compound  symmetry  system  functional  remark  result  experiment
GeSi5C2  Pmm2  +1% biaxial strain in the (001) plane  DFT-PBE  -  unit-cell edge length a 3.523 angstrom; cell length b 3.526 angstrom; c lattice constant 9.896 angstrom; ρ 3.202 g/cm^3; ⟨d_NN⟩ 2.119 angstrom; shortest Si–neighbor distance in the first coordination shell 2.001 angstrom  -
BaO3Ti  Amm2, No. 38  -  MACE-MPA-0 (machine-learned potential)  -  ΔE_f -3.2 eV per atom  BaO3Ti (P4mm): formation enthalpy = -1659.8 kJ/mol (298 K)
LiNbO2  P63/mmc  at 4.5 GPa  PET-OMat-S (machine-learned potential)  -  volume per atom 10 Å^3/atom  LiNbO2 (P63/mmc) at ambient pressure: volume = 9.66 Å³/atom (diffraction)
SiC  Amm2  +2% biaxial strain in the (001) plane  non-SCC DFTB (tight binding)  -  lowest zone-centre optic mode frequency (negative when imaginary) 243.2 cm-1  -
AlGa2N6Sc3  P3m1, No. 156  -  WC  -  calculated minimum direct band gap 2.560 eV  -
Hf3Se7TaTe  P3m1, No. 156  uniaxially strained by +1.5% along [0001]  rVV10  -  mean transverse strain ε_trans -0.152 %  -
InN6Sc5  Cmmm, No. 65  (100) in-plane biaxial strain of +1%  AM05  doubtful: the gap is so narrow that the bands may be inverted  average electron effective mass 0.26 m_e  -
TiVO4  Pmc21  -  DFT-PBEsol  -  unit-cell edge length a 3.768 angstrom; cell length b 8.691 angstrom; c lattice constant 5.831 angstrom; ρ 2.831 g/cm^3; ⟨d_NN⟩ 1.813 angstrom  -